B1 CeSb: theory against experiment

Formation energy
- calculated, DFT-PBEsol: -0.973 eV/atom
- calculated, MACE-MPA-0 (machine-learned potential): -1.042 eV/atom
- calculated, r2SCAN+rVV10: -1.364 eV/atom
- calculated, DFT (r2SCAN): -1.414 eV/atom
- experiment: -253 kJ/mol, or -1.31 eV/atom (formation enthalpy, powder, 300 K, calorimetry)

Band gap
- calculated, DFT-PBEsol: 0.00 eV
- calculated, DFT (r2SCAN): 0.00 eV
- calculated, DFT-PBE: 0.00 eV
- calculated, PBEsol+SOC: 0.00 eV
- calculated, DFT (LDA): 0.00 eV
- calculated, LDA (VWN): 0.00 eV
- calculated, hybrid DFT (HSE06): 0.00 eV
- calculated, optPBE-vdW: 0.00 eV
- calculated, r2SCAN+rVV10: 0.00 eV
- calculated, HISS: 0.00 eV
- experiment: 0 eV (a metal, no gap)

Bulk modulus
- calculated, r2SCAN+rVV10: 52.3 GPa
- calculated, DFT (r2SCAN): 52 GPa
- experiment: 71.5 GPa (powder, high-pressure X-ray diffraction)

Lattice constant a
- calculated, DFT-PBEsol: 6.263 Å
- experiment: 6.412 Å (NaCl type)
- experiment: 6.4 Å (NaCl type (B1))

Net moment
- calculated, PBEsol+SOC: 0.348 μB/atom
- calculated, hybrid DFT (HSE06): 0.504 μB/atom
- calculated, r2SCAN+rVV10: 0 μB/atom
- calculated, DFT-PBE: 0.389 μB/atom
- calculated, DFT (r2SCAN): 0.495 μB/atom
- calculated, DFT-PBEsol: 0.379 μB/atom
- calculated, HISS: 0.504 μB/atom
- calculated, DFT (LDA): 0.375 μB/atom
- calculated, LDA (VWN): 0.388 μB/atom
- calculated, optPBE-vdW: 0.411 μB/atom
- experiment: 1 μB (saturation moment per atom, field-aligned paramagnetic phase above the 1/3 plateau, single crystal, SQUID magnetometry)